Crystal  Symmetry  Case  Method  Remark  Result  experiment
HfTiSi2  Pmmm  -  PBEsol  doubtful  lattice constant c 4.305 Å  -
Al2GaB3N6  Cm  -0.75% uniaxial strain along [010]  PBE+D3(BJ)  -  volume 8.8 Å³ per atom  -
NiSb2  Pnnm  -1% biaxial strain in the (010) plane  PET-MAD-S 1.6 (machine-learned potential)  -  volume 20.9 Å³ per atom  unstrained NiSb2 (Pnnm): volume 19.00 Å³/atom (diffraction)
Al4In4P4Sb3As  R3m  +0.5% biaxial strain in the (0001) plane  PBE  -  volume 27.5 Å³ per atom  -
NaHS  P21/m  +5.4% shear strain between [001] and [010]  LDA  -  lowest optical phonon at the zone centre (negative if imaginary) 80.03 cm⁻¹  -
InSc2N3  P-3m1  +1% biaxial strain in the (0001) plane  r2SCAN+D3(BJ)  -  energy relative to the unstrained cell 3.465 meV/atom; mean in-plane stress, positive in tension 4.683 GPa  -
ZnCd3S2Se2  Pm  +0.75% uniaxial strain along [010]  PBE  -  longest distance from Se to its first shell of neighbours 2.674 Å; mean transverse strain -0.245 %  -
SnMg2GeO6  R3  -  PBE  -  hole mass (harmonic mean over directions) 1.992 m_e  -
Zn5Fe5CdCa  P3m1  -  PBEsol  -  net magnetic moment 0.89 μB per atom  -
Al3TiRu2  Pmmm  -  r2SCAN  -  density of states within about 0.4 eV of the Fermi level 0.491 states/eV per atom  -
WVSe4  Cmmm  -  PBE  -  theoretical band gap 0.00 eV  -
GeSb2Te4  R3m  -  LDA  doubtful: it includes the strain energy of another functional's geometry  formation energy -0.08 eV per atom  GeSb2Te4 (layered tetradymite-like, R-3m): formation enthalpy -79.14 kJ/mol (298 K, silver-saturated, extrapolated from 455-505 K, EMF of galvanic cells)
4H-GeC  -  +2% biaxial strain in the (0001) plane  HSE06  -  theoretical band gap 2.95 eV  -
SnRuSr2O6  C2/m  -1% biaxial strain in the (100) plane  PBE  -  density of states within about 0.2 eV of the Fermi level 0.487 states/eV per atom; spin polarisation near the Fermi level -99.83 %; largest spin moment on one atom 1.395 μB; energy relative to the unstrained cell 2.597 meV/atom; mean in-plane stress, positive in tension -3.048 GPa  -
Ga3TeSeS  -  2D sheet, +1.5% biaxial strain in its plane  PBE  -  mean electron effective mass 0.18 electron masses  -
AlBN2  Pmmn  -  PBE0@PBE  -  theoretical smallest direct gap 5.694 eV  -
NiPdCoSi6  Imm2  -  r2SCAN  -  density of states within about 0.2 eV of the Fermi level 0.139 states/eV per atom  -
Al2CO  P-6m2  -  PBEsol  -  static dielectric constant 14.9  -
NiCoGeSi  P2_1  -3% biaxial strain in the (010) plane  RPBE  -  density of states within about 0.2 eV of the Fermi level 0.461 states/eV per atom  -
Mo2SSe2Te  P3m1  -  GW (G0W0@PBE)  doubtful  theoretical smallest direct gap 1.813 eV  -
TaBiSn2O6  Pmm2  -  rev-vdW-DF2  doubtful  hole mass (harmonic mean over directions) 2.097 m_e  -
HfMgAg2Se4  P-3m1  -  PBEsol  -  density 6.329 g/cm³; mean distance to the nearest neighbour 2.488 Å; lattice constant a 3.735 Å; lattice constant c 15.95 Å; mean distance from the Ag site to its 2 nearest neighbours 2.443 Å  -
AlNiFeRu  F-43m  -1.6% uniaxial strain along [111]  PBE  -  density of states within about 0.2 eV of the Fermi level 0.810 states/eV per atom; mean Fermi velocity 2.365 10⁵ m/s; spin polarisation near the Fermi level -63.99 %; largest spin moment on one atom 2.909 μB; energy relative to the unstrained cell 3.327 meV/atom; uniaxial stress, positive in tension -5.152 GPa  -
Sn2Ga  P2  -  PBEsol  doubtful  density of states within about 0.4 eV of the Fermi level 0.456 states/eV per atom  -
Co2GeSi  P2_1  -1.5% uniaxial strain along [001]  PET-OMat-S (machine-learned potential)  -  energy relative to the unstrained cell 1.880 meV/atom; uniaxial stress, positive in tension -3.511 GPa  -
PbSiAs2  R3m  -  rev-vdW-DF2  doubtful: the cell is unstable against strain in DFT  elastic constant C11 54.90 GPa; elastic constant C12 13.22 GPa; elastic constant C13 5.24 GPa; elastic constant C33 31.40 GPa; elastic constant C44 -6.36 GPa  -
half-Heusler BiPtLu  -  -  PBE  -  lowest optical phonon at the zone centre (negative if imaginary) 114.8 cm⁻¹  -
fcc Cu  -  at 10 GPa  MEAM (force field)  -  volume 11.1 Å³ per atom  Cu (Fm-3m) at ambient pressure: volume 11.81 Å³/atom (diffraction)
HfTiS4  P2/m  -  PET-MAD-S 1.6+D3(BJ) (machine-learned potential)  -  volume 20.6 Å³ per atom  -
GeSi5  I-4m2  at 4 GPa  GFN1-xTB (tight binding)  -  theoretical band gap 0.39 eV  -
PbLa2S4  I-42d  -2.4% biaxial strain in the (110) plane  PBEsol  -  lattice constant a 8.706 Å; lattice constant c 8.437 Å; density 6.378 g/cm³; mean distance to the nearest neighbour 2.858 Å; shortest distance from La to its first shell of neighbours 2.831 Å; longest distance from La to its first shell of neighbours 3.255 Å  -
MoWO6  Cmm2  -3% uniaxial strain along [001]  PET-OMAD-S (machine-learned potential)  -  energy relative to the unstrained cell 3.775 meV/atom; uniaxial stress, positive in tension -2.502 GPa  -